Computed values

* PNBr2 (Cmc2_1): rev-vdW-DF2 formation energy -0.48 eV per atom
* PdRu (P-3m1), m/n superlattice, m = 4, n = 4: HSE06 hybrid DFT theoretical E_gap 0.00 eV
* CaLiGa3 (I-4m2): revTPSS theoretical E_gap 0.00 eV
* CuRu4 (C2/m): PET-OMAD-S (machine-learned potential) atomic volume 13.1 Å^3/atom
* CdTi2Si (R-3m): PET-OMAD-S (machine-learned potential) formation energy -0.12 eV per atom
* Ca2MgBeSb2H2 (P3m1), m/n superlattice, m = 3, n = 3: HSE06 hybrid DFT crystallographic density Dx 3.757 g/cm3, avg. NN distance rNN 2.115 Å, cell parameter a 4.328 Å, cell parameter along the c axis 29.34 Å, average nearest-neighbor distance for beryllium atoms 1.439 Å, average nearest-neighbor distance for magnesium atoms 1.879 Å
* ZrCu2Ag3 (Imm2): MACE-MPA-0 (machine-learned potential) G_VRH 48.46 GPa, Young's modulus E in the Hill approximation 127.4 GPa, highest Gamma-point phonon wavenumber of the calculated cell 276.5 cm⁻¹, Poisson's ratio from the Hill-averaged bulk and shear moduli 0.315, longitudinal sound velocity vl (polycrystalline) 4.451 km s⁻¹, isotropic aggregate VS 2.313 km s⁻¹
* NiAs-type TiSe (P63/mmc): N12 density of states within about 0.4 eV of the Fermi energy 0.580 states/eV per atom
* GaTeSiAs, 2D sheet, 2L, parallel orientation, Te eclipsing Te: HSE06+D3 theoretical E_gap 1.50 eV
* chalcopyrite CuAlS2 (I-42d): DFT (PBEsol) atomic volume 18.1 Å^3/atom; vs measured: volume = 18.57 Å³/atom (diffraction)
* Ti4CdAu (Pmmn), 2 + 2 superlattice: r2SCAN meta-GGA density of states within about 0.4 eV of the Fermi energy 0.888 states/eV per atom
* Ca2LuGeN (P4/mmm): DFT (PBEsol) elastic-constant Debye temperature TD 411.0 K
* WRh (Pmma): PET-OMat-S (machine-learned potential) atomic volume 14.9 Å^3/atom
* Ge4N4SO (Cm): GW (G0W0@HSE06) theoretical E_gap 5.03 eV
* InHSe (P-1): rev-vdW-DF2 theoretical E_gap 1.29 eV
* AgRhCo (Pmm2): PBEsol+DMFT largest local d moment surviving at long times in the paramagnet 1.210 Bohr magnetons, largest instantaneous d-electron local moment 1.766 Bohr magnetons, mass enhancement m*/m 2.447
* Rh2PtAl4 (R-3m): DFT (PBEsol) C33 272.1 GPa, C44 79.39 GPa, Poisson's ratio from the Hill-averaged bulk and shear moduli 0.287, longitudinal sound velocity vl (polycrystalline) 5.926 km s⁻¹, isotropic aggregate VS 3.239 km s⁻¹, elastic-constant Debye temperature TD 438.9 K
* VMo2 (P-3m1): DFT-LDA density of states within about 0.4 eV of the Fermi energy 0.628 states/eV per atom
* CrFe2Ru (I-4m2): OFR2 (remark: doubtful: it includes the strain energy of another functional's geometry) formation energy 0.16 eV per atom
* BaNiPdGa (P21/m), 2 + 2 superlattice: r2SCAN meta-GGA density of states within about 0.4 eV of the Fermi energy 0.530 states/eV per atom
* K2Rh2SeS3 (Cm): PBEsol+DMFT largest local d moment surviving at long times in the paramagnet 0.000 Bohr magnetons, largest instantaneous d-electron local moment 1.161 Bohr magnetons
* BaSrCd2Bi2H2 (P4mm), m/n superlattice, m = 1, n = 1: mTASK theoretical E_gap 0.80 eV
* Ca4AgAuO6 (C2/m), 1 + 1 superlattice: DFT (PBEsol) formation energy -2.07 eV per atom
* In8TeSeS2 (Pmm2), m/n superlattice, m = 1, n = 1: HSE12s (remark: doubtful) density of states within about 0.4 eV of the Fermi energy 0.216 states/eV per atom
* BaSrO2 (P-3m1), 2 + 2 superlattice: HSE06 hybrid DFT atomic volume 18.6 Å^3/atom
* LaCuHgAu (Amm2), m/n superlattice, m = 1, n = 1: vdW-DF-C09 (remark: doubtful: it includes the strain energy of another functional's geometry) formation energy -0.39 eV per atom
* W2RhAg (P4/mmm): v2-sregTM density of states within about 0.4 eV of the Fermi energy 0.839 states/eV per atom
* RuInSn (P4/nbm), m/n superlattice, m = 2, n = 2: r2SCAN meta-GGA crystallographic density Dx 9.108 g/cm3, avg. NN distance rNN 2.762 Å, cell parameter a 6.407 Å, cell parameter along the c axis 11.89 Å, average nearest-neighbor distance around Sn (CN = 15) 3.273 Å, average nearest-neighbor distance around In (CN = 15) 3.390 Å
* BeCd2SSe2 (Imm2): optPBE-vdW mh* (harmonic average over directions) 0.284 m₀
* MgPt2In (P4/mmm): DFT (PBEsol) formation energy -0.67 eV per atom
* Zr2CuAs2 (P6_3/mmc): SCAN+rVV10 density of states within about 0.4 eV of the Fermi energy 0.506 states/eV per atom
* IrGa (Pnma): DFT (PBEsol) atomic volume 14.7 Å^3/atom; vs measured: IrGa (Pm-3m): volume = 13.55 Å³/atom (diffraction)